First-principles data

Compound & Symmetry & System & measured & Functional & Remark & Result \\
\hline
GeSi$_{3}$O$_{8}$ & C2/m & +1.5% biaxial strain parallel to (100) & - & DFT-PBE & - & calculated smallest direct gap 3.257 eV \\
SnGeC$_{14}$ & P$\bar{4}$m2 & +1% biaxial strain parallel to (001) & - & RPBE+D3 & - & volume 8 Å³/atom \\
AlCoBi$_{2}$O$_{6}$ & Pmm2 & - & - & rev-vdW-DF2 & not the ground state & longest distance from Bi to its first shell of neighbours 2.322 Å \\
In$_{4}$PAs$_{3}$ & Amm2 & - & - & DFT-r2SCAN & - & formation energy -0.4 eV/atom \\
SnZnTi$_{6}$ & P$\bar{6}$m2 & +0.5% biaxial strain parallel to (11$\bar{2}$0) & - & DFT-PBE & - & volume 17 Å³/atom \\
cubic K$_{3}$Sb & - & at 0.5 GPa & K3Sb (Fm-3m) at ambient pressure: a = 8.493 Å (powder); K3Sb (cubic, BiF3 type, Fm-3m) at ambient pressure: density 2.59 g/cm³ (X-ray density) & DFT-PBEsol & - & lattice constant a 8.282 Å; density 2.795 g/cm³; mean distance to the nearest neighbour 3.586 Å; shortest distance from Sb to its first shell of neighbours 3.586 Å; longest distance from Sb to its first shell of neighbours 3.586 Å; change in volume -3.130 % \\
InGaAl2O6 & Cm & +4.5% biaxial strain in the (010) plane & - & PBE0@PBE & - & calculated band gap 4.6 eV \\
K$_{2}$Sb$_{2}$Al$_{2}$O$_{7}$ & P$\bar{3}$m1 & +3.6% [1$\bar{1}$00]/[0001] shear strain & - & r2SCAN+D3(BJ)-ATM & - & lowest optical phonon at the zone centre (negative if imaginary) 48.82 cm⁻¹; mean electronic relative permittivity 3.043; long-wavelength refractive index (mean over directions) 1.745 \\
NbZrHfSe$_{6}$ & P3m1 & - & - & DFT (LDA) & - & density of states within about 0.2 eV of the Fermi level 0.343 states/eV per atom \\
MnZnTe$_{2}$ & Pmmm & +1.5% biaxial strain parallel to (010) & - & DFT-PBEsol & - & lattice constant a 4.025 Å; lattice constant b 3.937 Å; lattice constant c 5.758 Å; density 6.834 g/cm³; mean distance to the nearest neighbour 2.815 Å; shortest distance from Zn to its first shell of neighbours 2.815 Å \\
RuTiSr$_{2}$O$_{6}$ & P4/mmm & at 3 GPa & - & DFT-r2SCAN & - & net magnetic moment 0.2 μB/atom \\
MnCo2TiO6 & R3 & - & - & DFT-PBEsol & - & density 5.544 g/cm³; mean distance to the nearest neighbour 1.888 Å; lattice constant a 4.885 Å; lattice constant c 13.77 Å; mean distance from the Co site to its 6 nearest neighbours 2.030 Å \\
MgGeFe$_{4}$O$_{8}$ & F$\bar{4}$3m & non-spin-polarized & - & DFT-HSE06 & - & calculated band gap 0.0 eV \\
Al$_{3}$Cu & P4/mmm & - & - & WC & doubtful & mean Fermi velocity 10.28 10⁵ m/s \\
BaPbZr2O6 & Cmmm & - & - & DFT-PBEsol & doubtful: it includes the strain energy of another functional's geometry & energy relative to the Amm2 structure 7.97 meV/atom \\
InSb$_{3}$Se$_{4}$Te$_{2}$ & R3m & - & - & DFT (LDA) & doubtful: it includes the strain energy of another functional's geometry & formation energy -0.3 eV/atom \\
Ba4AlSn3 & Pmm2 & +3.6% biaxial strain in the (001) plane & - & DFT-PBE & - & density of states within about 0.2 eV of the Fermi level 0.545 states/eV per atom; energy relative to the unstrained cell 16.30 meV/atom; mean in-plane stress, positive in tension 1.803 GPa \\
VCoO$_{4}$ & Cmmm & - & - & DFT-PBE & - & longest distance from O to its first shell of neighbours 1.902 Å \\
La2BiAlO6 & P4/mmm & - & - & DFT-PBEsol & - & density 7.276 g/cm³; mean distance to the nearest neighbour 2.114 Å; lattice constant a 4.157 Å; lattice constant c 8.053 Å; mean distance from the Bi site to its 6 nearest neighbours 2.139 Å \\
Rb2O & R-3m & - & - & PBE0 & - & calculated band gap 1.8 eV \\
TiZrHf$_{2}$O$_{8}$ & I$\bar{4}$2m & uniaxially strained by +2% along [110] & - & DFT-PBEsol & - & hole mass (harmonic mean over directions) 1.589 m_e; energy relative to the unstrained cell -0.344 meV/atom; uniaxial stress, positive in tension 0.067 GPa \\
SnSi$_{5}$C$_{4}$Ge$_{2}$ & P3m1 & +1.5% biaxial strain parallel to (10$\bar{1}$0) & - & GFN1-xTB (tight binding) & - & density of states within about 0.4 eV of the Fermi level 0.109 states/eV per atom; energy relative to the unstrained cell 5.538 meV/atom; mean in-plane stress, positive in tension 3.683 GPa \\
InSc$_{6}$BiN$_{8}$ & C2/m & - & - & SevenNet-0 (machine-learned potential) & without LO-TO splitting & highest zone-center phonon frequency 563 cm-1 \\
Co$_{3}$Fe & Pmm2 & -2% biaxial strain parallel to (010) & - & SevenNet-l3i5 (machine-learned potential) & - & energy relative to the unstrained cell 6.516 meV/atom; mean in-plane stress, positive in tension -4.608 GPa \\
Pd$_{2}$PtHfGe$_{2}$ & P2/m & - & - & DFT-r2SCAN & - & density of states within about 0.4 eV of the Fermi level 0.527 states/eV per atom \\
AlCuCoPt & Pmmm & at 9 GPa & - & DFT-PBEsol & - & lattice constant a 3.447 Å; lattice constant b 3.725 Å; lattice constant c 3.724 Å; density 11.96 g/cm³; mean distance to the nearest neighbour 2.537 Å; mean distance from the Co site to its 12 nearest neighbours 2.570 Å \\
NbRuPb$_{2}$O$_{6}$ & P4/mmm & +2% biaxial strain parallel to (001) & - & DFT-PBE & - & lattice constant a 4.134 Å; lattice constant c 7.927 Å; density 8.634 g/cm³; mean distance to the nearest neighbour 2.158 Å; shortest distance from O to its first shell of neighbours 1.948 Å; longest distance from O to its first shell of neighbours 2.067 Å \\
CaBe2Ge2-type Ni$_{2}$LaAs$_{2}$ & - & -3.6% biaxial strain parallel to (001) & - & DFT-PBE & - & density of states within about 0.2 eV of the Fermi level 0.500 states/eV per atom; energy relative to the unstrained cell 23.61 meV/atom; mean in-plane stress, positive in tension -6.158 GPa \\
Li$_{2}$H$_{2}$PCl & Pm & - & - & DFT-PBE & - & lattice constant a 3.769 Å; lattice constant b 3.464 Å; lattice constant c 6.842 Å; density 1.530 g/cm³; mean distance to the nearest neighbour 1.915 Å; β of the conventional cell 90.49 ° \\
TaScO$_{4}$ & Cmmm & lattice fixed to that of AlTaO$_{4}$ & - & DFT-r2SCAN & - & hole mass (harmonic mean over directions) 1.778 m_e \\
LiPtSc$_{2}$ & Fm$\bar{3}$m & lattice fixed to that of Sc$_{2}$PtGa & - & PET-OMAD-S (machine-learned potential) & - & lowest optical phonon at the zone centre (negative if imaginary) 140.3 cm⁻¹ \\
MnP-type FeAs & Pnma & - & ordered moment 0.5 μB (orthorhombic MnP-type, powder, for Fe, 12 K, neutron diffraction) & LAK & - & largest spin moment on one atom 1.928 μB \\